C14 Be₂V, (10-10) surface, 7.5 Å film / GGA-PBE / D(E) averaged from about 0.2 eV below to about 0.2 eV above E_F 0.641 states/eV per atom
Hf4N3 (space group I4/mmm) / GGA-PBEsol / D(E) averaged from about 0.4 eV below to about 0.4 eV above E_F 0.429 states/eV per atom
Ge₄Mo₃Si₄W (space group P4mm, no. 99) / r²SCAN / D(E) averaged from about 0.4 eV below to about 0.4 eV above E_F 0.143 states/eV per atom
Pb₂SSe (space group R-3m, no. 166), neutral S-on-Pb antisite, 28-atom cell / r²SCAN / calculated largest E_g near the Fermi energy 0.541 eV / calculated energy gap between occupied and unoccupied states 0.541 eV; vs experiment: undoped PbS0.5Se0.5 (alloy, Fm-3m): band gap 0.33 eV (300 K)
L12 Fe₃Pt / WC / D(E) averaged from about 0.2 eV below to about 0.2 eV above E_F 1.195 states/eV per atom / avg. Fermi velocity v_F 3.124 10⁵ m/s / DOS spin polarization near E_F -29.42 % / largest local magnetic moment (spin contribution) 2.578 Bohr magnetons; vs experiment: ordered moment 2.7 μB (Cu3Au type, for Fe, 4.2 K, atomically ordered)
BaCdFSb (space group P4/nmm, no. 129) / HSE06@PBE / calculated minimum direct energy gap 0.858 eV
CGe₂O₂ (space group I-4m2, no. 119), 2D slab, 1 layer / PBE+D3(BJ) (remark: doubtful) / hole conductivity effective mass (directional harmonic mean) 0.660 mₑ
HfS2 (space group I-42d) / PBE0@PBE / calculated minimum direct energy gap 4.398 eV
Cd₃MgSSe₃ (space group R3m, no. 160) / RPBE / calculated band gap 1.3 eV
Cd₂ClP (space group P3m1, no. 156), (11-20) surface, 8.6 Å film / GGA-PBEsol / E_vac − E_CBM 4.5 eV
Cd₃I₈Mg, 2D slab / revTPSS / ionization potential 6.5 eV
Ta5Si3 (space group Fmmm), Ge substituting for Si (10-fold site), 1 in 12 / GGA-PBEsol / substitutional energy 0.5 eV
HfSTe (space group P3m1, no. 156) / PBE+D3(BJ) / volume per atom 25 Å³/atom
Zn2C (space group P42/mnm), (001) surface, 4.9 Å film / PBEsol+D3(BJ) / D(E) averaged from about 0.2 eV below to about 0.2 eV above E_F 0.608 states/eV per atom
C₂CrTi (space group R-3m, no. 166), (11-20) surface, 7.3 Å film / GGA-PBEsol (remark: doubtful) / work function 4.4 eV
Ge₆MgMn₆ (space group P6/mmm, no. 191) / r2SCAN+rVV10 / D(E) averaged from about 0.4 eV below to about 0.4 eV above E_F 0.431 states/eV per atom / DOS spin polarization near E_F -18.71 % / largest local magnetic moment (spin contribution) 2.532 Bohr magnetons; vs experiment: ordered moment 2.02 μB (for Mn, 1.4 K, neutron powder diffraction)
C₃HfTi₂ (space group P-3m1, no. 164) / GGA-PBE (remark: without LO-TO splitting) / highest Γ-point phonon frequency 682 cm-1
B2 AgSc, (110) surface, 9.7 Å film / GGA-PBE / work function 3.6 eV
hafnium titanate (space group C2, no. 5), (100) surface, 9.7 Å film / HSEsol / calculated minimum direct energy gap 4.592 eV
GeSi (space group Pmma, no. 51) / GGA-PBE / calculated largest E_g near the Fermi energy 0.373 eV / calculated energy gap between occupied and unoccupied states 0.373 eV; vs experiment: Si0.5Ge0.5 (alloy, amorphous): optical gap 1.43 eV (film, hydrogenated a-Si,Ge:H, about 50 at.% Ge, magnetron sputtered, Tauc plot)
TiSnO4 (space group I-4m2), (100) surface, 3.8 Å film / SevenNet-0 (machine-learned potential) / surface energy per unit area 0.5 J/m2
PdPt₃Si₄ (space group Pm, no. 6), neutral Pd-on-Si antisite (site 3 of 4), 32-atom cell, from the pure elements / r²SCAN (remark: doubtful) / E_f 0.0 eV
NbMoReS6 (space group Cm) / PBE+D3(BJ) / electron effective mass 0.95 mₑ
MoNbSe₈W₂ (space group P3m1, no. 156), In dopant on a W site (site 2 of 2), 1 in 8 / PBE+D3(BJ) / D(E) averaged from about 0.4 eV below to about 0.4 eV above E_F 0.368 states/eV per atom
MoN₂W (space group P-6m2, no. 187), O dopant on a N site, under +1% of biaxial strain in the (0001) plane, 5.56% O / GGA-PBE / lattice constant a 2.901 angstrom / c 5.794 angstrom / average distance from the impurity site to the 6 nearest atoms 2.329 angstrom / volume change per atom 1.069 %
TiTaSiGe (space group Cm) / GGA-PBE / shortest nearest-neighbor distance 2.558 angstrom
NiAs-type CuSn, (10-10) surface, 10.7 Å film / GGA-PBEsol / nearest-neighbor distance averaged over all atoms 2.565 angstrom / distance between the top and bottom atomic planes of the slab 9.071 angstrom / shortest nearest-neighbor distance 2.493 angstrom
BST50 (space group Amm2, no. 38) / GGA-PBE / volume per atom 13 Å³/atom
wurtzite indium antimonide, (11-20) surface, 9.2 Å film / GGA-PBEsol / calculated minimum direct energy gap 1.102 eV; vs experiment: bulk InSb (zinc blende, F-43m): band gap 0.23 eV (literature experimental data extrapolated to 0 K)
gamma-gallium selenide (space group R3m, no. 160), neutral Ga vacancy (site 1 of 2), 28-atom cell, Ga-rich / PBE+D3(BJ) / E_f 2.4 eV
F₈PdPt (space group C2, no. 5) / HSE06@PBE / calculated minimum direct energy gap 2.440 eV
GaAlBi2 (space group P3m1) / GGA-PBEsol / volume per atom 32 Å³/atom